{"formula": "Ti5Sn3", "sg": "P63/mcm", "xc": "SOGGA", "energy of formation [eV/atom]": -0.47}
{"formula": "ScSbSTe2", "sg": "Imm2", "xc": "SevenNet-l3i5 (machine-learned potential)", "energy of formation [eV/atom]": -0.69}
{"formula": "Pb3Cd3SeTe5", "sg": "Cm", "xc": "MACE-MPA-0 (machine-learned potential)", "energy of formation [eV/atom]": -0.38}
{"formula": "Nb6ON5", "sg": "I4/mmm, no. 139", "xc": "r2SCAN", "energy of formation [eV/atom]": -1.05}
{"formula": "KLuTe2", "sg": "P6_3/mmc, no. 194", "xc": "r2SCAN+SOC", "energy of formation [eV/atom]": -1.57}
{"formula": "Ba3PbW2O6F8", "sg": "P1, no. 1", "xc": "LDA", "remark": "doubtful: it includes the strain energy of another functional's geometry", "energy of formation [eV/atom]": -3.31}
{"formula": "Rb2ScSbTe4", "sg": "P2/m, no. 10", "xc": "LDA", "energy of formation [eV/atom]": -0.90}
{"formula": "Lu3NiGa2In3", "sg": "P-62m, no. 189", "xc": "PET-OMat-S (machine-learned potential)", "energy of formation [eV/atom]": -0.53}
{"formula": "Mg3Cu3As4", "sg": "P-43m, no. 215", "xc": "LDA", "remark": "doubtful: it includes the strain energy of another functional's geometry", "energy of formation [eV/atom]": -0.12}
{"formula": "CsRhS2", "sg": "R-3m, no. 166", "xc": "rVV10", "remark": "doubtful: it includes the strain energy of another functional's geometry", "energy of formation [eV/atom]": -0.85}
{"formula": "Hf5N4", "sg": "R-3m, no. 166", "xc": "r2SCAN", "energy of formation [eV/atom]": -1.77}
{"formula": "Mn2Fe5Pt", "sg": "P4mm, no. 99", "xc": "PBEsol", "energy of formation [eV/atom]": 0.03}
{"formula": "BaBiS3", "sg": "Pm-3m", "xc": "MACE-MPA-0 (machine-learned potential)", "energy of formation [eV/atom]": -0.82}
{"formula": "FeC4O4", "sg": "Ibam", "xc": "LDA", "remark": "doubtful: it includes the strain energy of another functional's geometry", "energy of formation [eV/atom]": -0.73, "experimental value": "Fe3(CO)12 (P21/c): formation enthalpy = -1849 kJ/mol (298 K, high-temperature microcalorimetry)"}
{"formula": "MnBGe", "sg": "P2_1/m, no. 11", "xc": "r2SCAN", "energy of formation [eV/atom]": 0.06}
{"formula": "Hf5ZrS2", "sg": "C2, no. 5", "xc": "r2SCAN", "energy of formation [eV/atom]": -0.72}